Formula  Symmetry  System  Method  Remark  Result  experiment
ZnGaSbS  Cm  -  r2SCAN  -  frequency of the highest optical mode at Γ in the computed cell 308.9 1/cm  -
B20 RuSi  -  under uniaxial strain of +0.5% in the [110] direction  PBEsol  without LO-TO splitting  highest phonon wavenumber at q = 0 (without LO–TO splitting) 446 1/cm  -
InGa3BAs5  R3m  -  MACE-MPA-0 (machine-learned potential)  -  formation energy -0.09 eV per atom  -
ZrW2Si6  C222  -  r2SCAN  -  formation energy -0.31 eV per atom  -
rutile-type ZrO2  -  -  HSE06  -  computed band gap Eg 5.25 eV  ZrO2 (phase not stated): band gap 5.7 eV (approximate)
C15 NbCr2  Fd-3m  +1.6% uniaxial strain along [001], other dimensions held  PBEsol  -  average DOS within approximately ±0.2 eV of the Fermi level 1.169 states/eV per atom; strain energy per atom 3.458 meV per atom; uniaxial normal stress (compression negative) 5.085 GPa  -
Sc4TiO8  C2/m  biaxially strained by -1.5% in the (010) plane  r2SCAN  -  cell parameter a 11.79 Å; length of lattice vector b 3.132 Å; lattice constant c 9.975 Å; crystallographic density Dx 3.820 g/cc; ⟨dNN⟩ 1.984 Å; min. O–1NN distance 1.953 Å  -
Al3CuNi2  Imma  -  PBEsol  -  polycrystalline longitudinal elastic wave velocity vl 6.704 km s⁻¹; speed of sound (shear waves, polycrystal) 3.755 km s⁻¹; ΘD (elastic) 515.9 K  -
La2Au4Zn3Cd  C222  -  MACE-MPA-0 (machine-learned potential)  -  speed of sound (shear waves, polycrystal) 1.042 km s⁻¹; ΘD (elastic) 126.1 K  -
PbSi3CGe3  Amm2  biaxially strained by +1.5% in the (010) plane  HSE06  without LO-TO splitting  highest phonon wavenumber at q = 0 (without LO–TO splitting) 631 1/cm  -
Ba7SrSi16  Pm  -  rev-vdW-DF2  -  computed band gap Eg 0.84 eV  -
Ti2Nb2Ru  R-3m  -  PET-OMat-S (machine-learned potential)  -  bulk modulus B 157 GPa  -
SrO2  C2/c  -0.75% biaxial strain in the (001) plane  HSE06+BSE  -  binding energy E_bind of the lowest momentum-direct exciton 2.478 eV; energy of the first bright exciton 4.686 eV; refractive index at 589 nm including excitonic effects 1.837  -
KH2N  Cm  -  HSE12  -  computed minimum direct band gap 3.753 eV  -
SrMgNH  R3m  -  PET-OMAD-S (machine-learned potential)  -  lowest zone-centre optic mode frequency (negative when imaginary) 188.2 1/cm  -
ScCo2B2  Fddd  -  PBEsol  doubtful: it relaxed to a cell whose proportions differ from the given one's by over 8%  formation energy -0.53 eV per atom  -
CaTa2O6  P4/mmm  on the lattice of SrTa2O6  PBEsol  -  lowest zone-centre optic mode frequency (negative when imaginary) -74.14 1/cm; mean high-frequency relative permittivity 5.200; orientationally averaged refractive index in the long-wavelength limit 2.280  -
Mo2TaW2N5  P3m1  -  PBEsol  -  C33 759.6 GPa; C44 136.6 GPa; ν_VRH 0.289; polycrystalline longitudinal elastic wave velocity vl 6.873 km s⁻¹; speed of sound (shear waves, polycrystal) 3.741 km s⁻¹; ΘD (elastic) 574.4 K  -
ScHfRuFe  F-43m  -  r2SCAN  -  lowest zone-centre optic mode frequency (negative when imaginary) 168.0 1/cm  -
LaMn2SbAs  Cmcm  -  PET-OMat-S (machine-learned potential)  doubtful: it relaxed to a cell whose proportions differ from the given one's by over 8%  mean atomic volume 20.1 Å³ per atom  -
Y2ZrN3  P-3m1  at 8 GPa  r2SCAN+D3(BJ)  -  average DOS within approximately ±0.2 eV of the Fermi level 0.175 states/eV per atom  -
CdWN2  P63mc  -  PET-OMat-S (machine-learned potential)  without LO-TO splitting  highest phonon wavenumber at q = 0 (without LO–TO splitting) 694 1/cm  -
VRh  P2/m  biaxially strained by -1% in the (001) plane  HSE06  -  mean atomic volume 13.1 Å³ per atom  unstrained VRh (P4/mmm): volume 13.58 Å³/atom (diffraction)
Bi2Sn3As6  R3m  -  r2SCAN  -  mean atomic volume 25.4 Å³ per atom  -
half-Heusler MgNiSb  -  -  PBEsol  -  electron-phonon resistivity at 300 K 8.0 uOhm cm  -
cubic ZrC  -  -  LDA  -  mean atomic volume 12.6 Å³ per atom  volume 12.98 Å³/atom (298 K, diffraction)
CdS  R3m  -  r2SCAN  -  lowest zone-centre optic mode frequency (negative when imaginary) 25.62 1/cm; mean high-frequency relative permittivity 5.465; orientationally averaged refractive index in the long-wavelength limit 2.338  CdS (P63mc): refractive index 2.6 (single crystal, at luminescence light); CdS (hexagonal, P63mc): electronic permittivity 5.3 (298 K)
GaBAs2  R3m  at 7.5 GPa  LDA  doubtful: the gap is so narrow that the bands may be crossed or inverted  computed minimum direct band gap 0.571 eV  -
ScTi2Ga4  I4/mmm  -  PBEsol  -  formation energy -0.58 eV per atom  -
Ir5Ni  P4/mmm  -  PET-OMat-S (machine-learned potential)  -  mean atomic volume 13.9 Å³ per atom  -
NbSSe  P3m1  -  HSE06+D3(BJ)  -  average DOS within approximately ±0.4 eV of the Fermi level 0.596 states/eV per atom  -
Ca2LaSe3  Immm  -  MS-PBEl  -  mean atomic volume 27.5 Å³ per atom  -